First-principles data

* fcc Ir [Fm-3m], +1.5% biaxial strain in the (110) plane: HSE near-Fermi-level density of states (DOS, window half-width ≈ 0.2 eV) 0.680 states/eV per atom, mean magnitude of the group velocity on the Fermi surface 10.08 10⁵ m/s
* Zr2NiGeSi [C2/m]: LDA near-Fermi-level density of states (DOS, window half-width ≈ 0.2 eV) 0.593 states/eV per atom
* La2YBiTe2 [Imm2], +1.2% strain applied along the [001] axis: LDA near-Fermi-level density of states (DOS, window half-width ≈ 0.2 eV) 0.515 states/eV per atom
* MnFe2Ni5 [Cmmm]: GGA-PBEsol near-Fermi-level density of states (DOS, window half-width ≈ 0.2 eV) 0.896 states/eV per atom, spin polarization around the Fermi energy -16.22 %, maximum site-projected spin moment 2.755 Bohr magnetons, magnetocrystalline anisotropy energy (positive for an easy axis) 0.009 meV atom⁻¹, magnetocrystalline anisotropy energy density (positive for an easy axis) 0.132 MJ/m³, orbital moment m_orb of the most strongly magnetic element 0.009 Bohr magnetons
* CoPt3 [P4/mmm]: PBEsol+SOC near-Fermi-level density of states (DOS, window half-width ≈ 0.2 eV) 1.137 states/eV per atom, maximum site-projected spin moment 1.896 Bohr magnetons, largest orbital moment magnitude on any atom 0.060 Bohr magnetons; vs lab value: CoPt3 (Pm-3m): ordered moment 1.64 μB (for Co, polarized neutron diffraction)
* Ba2NiI [P21/m]: GGA-PBEsol near-Fermi-level density of states (DOS, window half-width ≈ 0.2 eV) 0.912 states/eV per atom
* SrCaMg2Ag4 [Pmm2], +1.2% biaxial strain in the (010) plane: r2SCAN-L near-Fermi-level density of states (DOS, window half-width ≈ 0.2 eV) 0.467 states/eV per atom
* Ni7Co [R-3m]: LDA near-Fermi-level density of states (DOS, window half-width ≈ 0.2 eV) 1.756 states/eV per atom, spin polarization around the Fermi energy -63.11 %, maximum site-projected spin moment 1.793 Bohr magnetons
* Cd2Sn2Se3Te [Amm2]: r2SCAN+rVV10 near-Fermi-level density of states (DOS, window half-width ≈ 0.2 eV) 0.205 states/eV per atom
* Mn2N [Pnnm]: optB86b-vdW+SOC near-Fermi-level density of states (DOS, window half-width ≈ 0.2 eV) 0.723 states/eV per atom, maximum site-projected spin moment 2.103 Bohr magnetons, largest orbital moment magnitude on any atom 0.012 Bohr magnetons; vs lab value: Mn2N (orthorhombic, Pbcn): ordered moment 1.6 μB (for Mn, 120 K)
* RuCo3Al4 [P4/mmm]: r²SCAN near-Fermi-level density of states (DOS, window half-width ≈ 0.2 eV) 0.316 states/eV per atom, G_VRH 136.6 GPa, aggregate Young's modulus Y (VRH) 334.4 GPa, elastic modulus C11 355.9 GPa, elastic modulus C12 115.1 GPa, elastic modulus C13 127.5 GPa
* Si3Ge6C [R3m], +1% uniaxial strain along [0001]: GFN1-xTB (tight binding) near-Fermi-level density of states (DOS, window half-width ≈ 0.2 eV) 0.113 states/eV per atom
* CoFe7 [Fm-3m]: HSE near-Fermi-level density of states (DOS, window half-width ≈ 0.2 eV) 0.656 states/eV per atom, spin polarization around the Fermi energy -63.50 %, maximum site-projected spin moment 3.186 Bohr magnetons
* PtNiCu2Al6 [P3m1], +0.5% (0001) biaxial strain: GGA-PBEsol near-Fermi-level density of states (DOS, window half-width ≈ 0.2 eV) 0.195 states/eV per atom, E_strain 0.601 meV atom⁻¹, avg. in-plane stress (+ = tension) 1.377 GPa
* Ni7Cu2 [C2/m]: AM05 near-Fermi-level density of states (DOS, window half-width ≈ 0.2 eV) 1.550 states/eV per atom, spin polarization around the Fermi energy -72.08 %, maximum site-projected spin moment 0.527 Bohr magnetons
* Ti4Ni2Si3Ge [Amm2], on the lattice of Ti4Pd2Si3Ge: HSEsol near-Fermi-level density of states (DOS, window half-width ≈ 0.2 eV) 0.322 states/eV per atom
* Ni3CuAl6 [P3m1]: r²SCAN near-Fermi-level density of states (DOS, window half-width ≈ 0.2 eV) 0.223 states/eV per atom
* Rb2NaSmCl6 [Fm-3m]: r²SCAN near-Fermi-level density of states (DOS, window half-width ≈ 0.2 eV) 0.832 states/eV per atom, spin polarization around the Fermi energy 100 %, maximum site-projected spin moment 4.975 Bohr magnetons
* Zr4MoCo [I422]: MS2 near-Fermi-level density of states (DOS, window half-width ≈ 0.2 eV) 1.261 states/eV per atom
* Ti3Co2NiSi3 [Cm], (001) biaxial strain, ε∥ = +1.5%, ε⊥ = 0: GGA-PBEsol near-Fermi-level density of states (DOS, window half-width ≈ 0.2 eV) 0.656 states/eV per atom, E_strain 6.419 meV atom⁻¹, avg. in-plane stress (+ = tension) 4.908 GPa
* Fe3Ni [R-3m]: r²SCAN (remark: doubtful: two programs disagree under PBEsol) near-Fermi-level density of states (DOS, window half-width ≈ 0.2 eV) 0.544 states/eV per atom
* HfVNb2N2 [Amm2]: GGA-PBEsol near-Fermi-level density of states (DOS, window half-width ≈ 0.2 eV) 0.730 states/eV per atom
* Ru3Ni2Al5 [P2/m], -0.75% (001) biaxial strain: GGA-PBEsol near-Fermi-level density of states (DOS, window half-width ≈ 0.2 eV) 0.244 states/eV per atom, E_strain 1.653 meV atom⁻¹, avg. in-plane stress (+ = tension) -2.788 GPa
* Ta3Fe [Pm-3n]: r2SCAN+rVV10 near-Fermi-level density of states (DOS, window half-width ≈ 0.2 eV) 0.681 states/eV per atom